When tetragonal NaAgCl2 (P4/mmm) (SL with (m, n) = (1, 1)) is calculated with HSE06@PBE, the theoretical band gap is 2.8 eV.
As measured, In0.5Ga0.5Sb (alloy, F-43m) has a band gap of 0.43 eV. When CuPt-ordered In0.5Ga0.5Sb is calculated with DFT (LDA), the theoretical band gap is 0.0 eV.
We ran PBE0+D3(BJ)-ATM on a 2D sheet of ordered In0.5Ga0.5Te (bilayer, 180° twist, Te on top of Te) and found that its theoretical band gap is 2.4 eV.
When Mo2S2TeSe (P3m1) (2 + 2 superlattice) is calculated with HSE06@PBE, the theoretical band gap is 0.7 eV.
We ran DFT (PBEsol) on rhombohedral CdMgAsI (R3m) and found that its theoretical band gap is 0.0 eV.
We ran HSE03 on a 2D sheet of InS (two monolayers stacked with a 180° twist, sulfur over hollow sites) and found that its theoretical band gap is 2.0 eV.
When orthorhombic ordered Si0.5Ge0.5S2 (Pccm) (SL with (m, n) = (1, 1)) is calculated with HSE06@PBE, the theoretical band gap is 3.3 eV.
We ran DFT (LDA) on a 2D sheet of SnS2 (two monolayers stacked with a 180° twist, sulfur above tin) and found that its theoretical band gap is 1.3 eV.
When TaVCN (Pmn21) (1 + 1 superlattice) is calculated with revTPSS, the theoretical band gap is 0.0 eV.
When monoclinic ordered Zr0.5Ti0.5Si (P2_1/m) is calculated with LAK, the theoretical band gap is 0.0 eV.
We ran GLLB-SC on a 2D sheet of BiSbSeTe2 (two monolayers stacked with a 180° twist, tellurium above bismuth) and found that its theoretical band gap is 0.8 eV.
When Ga4PAsSb2 (Cm) is calculated with DFT (LDA), the theoretical band gap is 0.0 eV.
We ran GW (G0W0 from PBE) on trigonal ordered W0.5Mo0.5STe (P3m1) and found that its theoretical band gap is 0.8 eV.
When a 2D sheet of InTe (untwisted bilayer, Te facing a hollow of the other layer) is calculated with hybrid DFT (HSE06), the theoretical band gap is 1.6 eV.
When Zn4TeSeS2 (P-4m2) (2 + 2 superlattice) is calculated with DFT (r2SCAN), the theoretical band gap is 1.4 eV.
When YScAl2N4 (Cm) is calculated with DFT (PBE), the theoretical band gap is 1.1 eV.
We ran r²SCAN0 on triclinic ordered GaAlSe1.5S1.5 (P1) (SL with (m, n) = (1, 1)) and found that its theoretical band gap is 3.6 eV.
We ran HSEsol on a sheet of ZrSeTe (two layers, parallel, Te over Se) and found that its theoretical band gap is 0.5 eV.
When a 2D sheet of PbSe (bilayer, 180° twist, Pb on top of Pb) is calculated with rev-vdW-DF2, the theoretical band gap is 0.3 eV.
We ran DFT (PBEsol) on monoclinic PtRuNi2Si2Ge2 (Pm) (SL with (m, n) = (1, 1)) and found that its theoretical band gap is 0.0 eV.
When BaZr0.5Sn0.5O3 (alloy, Pm-3m) is measured, the band gap is 4.2 eV (UV-vis diffuse reflectance at room temperature). We ran DFT (LDA) on Ba2ZrSnO6 (P4/mmm) and found that its theoretical band gap is 2.8 eV.
We ran DFT (LDA) on tetragonal AlAg (P4/mmm) (SL with (m, n) = (1, 1)) and found that its theoretical band gap is 0.0 eV.
When triclinic ZrSnS3Te (P1) (SL with (m, n) = (1, 1)) is calculated with PBE0@PBE, the theoretical band gap is 2.4 eV.
When trigonal ordered In0.5Al0.5Sb (P3m1) is calculated with PBEsol0, the theoretical band gap is 1.5 eV.